Computed values

When In2Ga2AsSb3 (#25) is calculated with vdW-DF2, the formation energy from the elements is -0.16 eV atom⁻¹. We ran HSE06 on InGa3Al3P7 (#160) (cell parameters taken from InGa3Al3As7) and found that its calculated lowest direct bandgap is 1.545 eV. We ran r²SCAN on In2GeTe (#122) ((001) plane strained biaxially by +0.8%) and found that its mean atomic volume is 33.0 Å³/atom. When cubic indium(III) phosphide (#216) ((110) plane strained biaxially by +1%) is calculated with r²SCAN (remark: without LO-TO splitting), the top zone-centre optical mode is 292 cm^-1. Experiment gives unstrained InP (zincblende, F-43m) a highest zone-centre phonon of 308.2 cm⁻¹ (4.2 K, quoted from earlier work). When ZrNbRuC (#187) is calculated with r²SCAN+SOC, the D(E) averaged from about 0.2 eV below to about 0.2 eV above E_F is 0.584 states/eV per atom. When sulphur dioxide (#1) (pressure: 2 GPa) is calculated with LDA (remark: without LO-TO splitting), the top zone-centre optical mode is 1191 cm^-1. In experiments on SO2 (Aea2) at ambient pressure, the highest zone-centre phonon is 1322 cm⁻¹ (infrared absorption). We ran r²SCAN on Cs3CuF6 (P-1) (at 4 GPa) and found that its wavenumber of the lowest-lying optical phonon at the Brillouin zone centre (negative if imaginary) is 40.38 cm^-1. When SrGa4O7 (#15) (uniaxial strain ∥ [001]: +0.8%) is calculated with r²SCAN+D4, the strain energy E_s is 0.407 meV per atom and the uniaxial tensile stress (negative in compression) is 1.166 GPa. When Ti3C (#63) is calculated with GGA-PBEsol, the mean atomic volume is 13.0 Å³/atom. We ran r²SCAN on sodium yttrium oxide (#194) and found that its static ε_r is 14.0. We ran PET-MAD-S 1.6 (machine-learned potential) on Cd2GeSe4 (#121) and found that its formation energy from the elements is -0.57 eV atom⁻¹. When B3P2Sb (#156) ((0001) plane strained biaxially by +0.75%) is calculated with PET-OMat-S (machine-learned potential), the mean atomic volume is 14.1 Å³/atom. When LaHS2 (P21/m) is calculated with HSE06, the wavenumber of the lowest-lying optical phonon at the Brillouin zone centre (negative if imaginary) is 70.04 cm^-1. We ran PET-OMat-S (machine-learned potential) on In2Al2P3Sb (#38) and found that its bulk modulus is 60 GPa. When Nb2Mo2CN2 (#44) is calculated with GGA-PBEsol, the D(E) averaged from about 0.2 eV below to about 0.2 eV above E_F is 0.429 states/eV per atom. We ran r²SCAN on Mg2Cd3Se2Te3 (Imm2) (at 4 GPa) and found that its wavenumber of the lowest-lying optical phonon at the Brillouin zone centre (negative if imaginary) is 24.21 cm^-1, its one-third of the trace of the high-frequency dielectric tensor is 5.995 and its static refractive index n(0) averaged over directions is 2.449. We ran r²SCAN on NaBa2AgBr6 (#146) (pressure: 1 GPa) (remark: without LO-TO splitting) and found that its top zone-centre optical mode is 191 cm^-1. We ran r²SCAN0 on AgHg2AlTe4 (#121) (pressure: 3 GPa) and found that its mean atomic volume is 30.7 Å³/atom. When BaSrC2O6 (#11) is calculated with AM05 (remark: doubtful: it includes the strain energy of another functional's geometry), the formation energy from the elements is -2.30 eV atom⁻¹. When LaCuSi (P63/mmc) is calculated with LDA+U+SOC, the calculated energy gap is 0.00 eV. When LiGeTaO5 (#15) is calculated with HSE06, the calculated lowest direct bandgap is 5.208 eV. When Ce2Fe3CoP4 (C222) is calculated with HSE06, the mean atomic volume is 14.1 Å³/atom. When Al4P2AsSb (#38) ((001) plane strained biaxially by +1.5%) is calculated with GGA-PBEsol, the calculated energy gap is 0.56 eV. We ran r²SCAN on Hf3Ru (#71) and found that its ρ_calc is 13.59 g/cm^3, its mean distance to the closest neighbouring atom is 2.767 Å, its unit-cell parameter a is 3.292 Å, its lattice parameter b is 4.832 Å, its lattice parameter c is 9.781 Å and its average Hf-site bond length (8 nearest neighbors) is 2.995 Å.